Calculated properties

PtAg in P-6m2, no. 187; PBEsol; mean atomic volume: 15.7 Å³/atom
CrTiN₂ in P4/mmm, no. 123; LDA; net magnetization: 0.59 μB per atom
YAlO₃ in Imma, no. 74; LDA (remark: doubtful); reciprocal of the direction-averaged inverse hole effective mass: 0.998 m0
VSSe, atomically thin sheet; PBE; DOS near E_F (about ±0.2 eV): 0.365 states/eV per atom; spin polarization P close to the Fermi level: -10.74 %; maximum local spin moment: 0.838 μB
Sr2AlTaO6 in C2/m, +3% uniaxial strain along [010], other dimensions held; PBEsol; computed energy band gap: 3.48 eV
Cd₆S₃SeTe₂ in Pmm2, no. 25; PBEsol; enthalpy of formation: -0.50 eV/atom
CsPbCl2Br in P4/mmm, -1% uniaxial strain along [100]; PBEsol; computed energy band gap: 1.47 eV [lab value: unstrained CsPbCl2Br (alloy, Pnma): band gap 2.88 eV]
MnP-type FeP; PBEsol; unit-cell edge length a: 5.104 angstrom; b-axis lattice constant: 3.008 angstrom; unit cell dimension c: 5.716 angstrom; mass per unit volume: 6.572 g/cc; average nearest-neighbor distance ⟨d_NN⟩: 2.208 angstrom [lab value: a = 5.79 Å (oP8, on the paper's own axes), density 6.07 g/cm³ (orthorhombic)]
PbI2, sheet; HSE06@PBE; CBM depth below vacuum: 3.54 eV
NaO in P-62m, no. 189, -2.4% equibiaxial strain in (11-20); MACE-MPA-0 (machine-learned potential); energy difference ΔE with respect to the unstrained lattice: 5.427 meV atom⁻¹; mean biaxial stress (tension positive): -2.847 GPa
Al₂Ga₂SiO₈ in C2/m, no. 12, -0.8% [100] uniaxial strain; PBEsol; computed minimum direct energy gap: 3.441 eV
MgCu₆Zn in P4/mmm, no. 123, +1.6% equibiaxial strain in (110); r2SCAN; mean atomic volume: 12.7 Å³/atom
Au₂ZnGeS₄ in I-42m, no. 121; LDA+U; mean atomic volume: 20.1 Å³/atom
1T-ZrSe₂; MS2; computed minimum direct energy gap: 1.264 eV [lab value: smallest direct gap 1.61 eV]
SnPt₃Se₈ in C2/m, no. 12, +2% equibiaxial strain in (100); GFN1-xTB (tight binding); DOS near E_F (about ±0.4 eV): 0.350 states/eV per atom
Sc₅BN₆ in R32, no. 155; MACE-MPA-0 (machine-learned potential); K_0: 155 GPa
In₂Ga₃BSb₆ in Pmm2, no. 25; PBEsol; mass per unit volume: 5.755 g/cc; average nearest-neighbor distance ⟨d_NN⟩: 2.556 angstrom; unit-cell edge length a: 4.287 angstrom; b-axis lattice constant: 13.06 angstrom; unit cell dimension c: 6.080 angstrom; mean distance between the boron site and the 4 closest atoms: 2.379 angstrom
CdZnSe₂ in R3m, no. 160, (0001) plane strained biaxially by +4.5%, remaining dimensions unchanged; SevenNet-l3i5 (machine-learned potential) (remark: without LO-TO splitting); highest Γ-point phonon frequency: 178 cm^-1
Ge₄OS₃ in Pm, no. 6, -2.4% [010] uniaxial strain; rev-vdW-DF2; distance from Ge to its farthest first-shell neighbor: 2.542 angstrom; mean lateral strain ε_lat: 1.212 %
Hf₂Ti₂AlN₃ in P-3m1, no. 164, +0.75% equibiaxial strain in (0001); PET-MAD-S 1.6 (machine-learned potential); mean atomic volume: 12.6 Å³/atom
Ga2CO in P3m1; PBEsol; DOS near E_F (about ±0.2 eV): 0.132 states/eV per atom
HfSe₂ in Pa-3, no. 205, 2 GPa; HSE06; computed energy band gap: 0.52 eV [lab value: HfSe2 (phase not stated) at ambient pressure: band gap 1.13 eV (indirect, bulk)]
alpha-Si₃N₄, 6 GPa; GFN1-xTB (tight binding); mean atomic volume: 11.1 Å³/atom [lab value: Si3N4 (P31c) at ambient pressure: volume 10.49 Å³/atom (diffraction)]
TiTaNbN₃ in Pmm2, no. 25, +2% [001] uniaxial strain; LDA; DOS near E_F (about ±0.4 eV): 0.430 states/eV per atom
Ti₂CSi in R-3m, no. 166, (10-10) plane strained biaxially by +1.5%, remaining dimensions unchanged; PBEsol; DOS near E_F (about ±0.2 eV): 0.508 states/eV per atom; mean Fermi speed: 3.840 10⁵ m/s; energy difference ΔE with respect to the unstrained lattice: 7.303 meV atom⁻¹; mean biaxial stress (tension positive): 5.753 GPa
Pb₂SnTiO₆ in R3m, no. 160; PET-OMAD-S (machine-learned potential); mean atomic volume: 13.0 Å³/atom
InGaAlN₃ in Cm, no. 8, -1% equibiaxial strain in (001); PBEsol; distance from Ga to its farthest first-shell neighbor: 1.984 angstrom; perpendicular strain ε_⊥ along the (001) normal: 0.806 %
ZrGa2-type TiAl₂, uniaxially strained by +2% along [010], zero transverse strain; EAM (force field); energy difference ΔE with respect to the unstrained lattice: 3.626 meV atom⁻¹; uniaxial tensile stress (negative in compression): 3.384 GPa
WSSe, sheet, -2% biaxial strain in its plane; HSE03 (remark: doubtful); ionization potential: 5.32 eV
BaLaFeTiO₆ in F-43m, no. 216; r2SCAN; net magnetization: 0.50 μB per atom
cubic SrTiO3 in Pm-3m, at 6 GPa; PBEsol (remark: doubtful); reciprocal of the direction-averaged inverse hole effective mass: 1.088 m0
Hf₃GeO₈ in P2/m, no. 10, 3 GPa; LAK; computed energy band gap: 3.39 eV